Simulation summary

When C5H4O3 (P2_1/c) is calculated with r2SCAN+rVV10, the volume is 9.4 Å³ per atom. Experiment gives it a volume of 9.97 Å³/atom (120 K, diffraction). When C18H16BrS8 (P-1) is calculated with r2SCAN+rVV10, the volume is 11.8 Å³ per atom. Measurements on it find a volume of 12.35 Å³/atom (293 K, diffraction). When La2Ni4AgSi3 (P-4m2) is calculated with r2SCAN, the volume is 16.7 Å³ per atom. When ZrTi2Ni3PdAs4 (Pm) is calculated with r2SCAN, the volume is 15.8 Å³ per atom.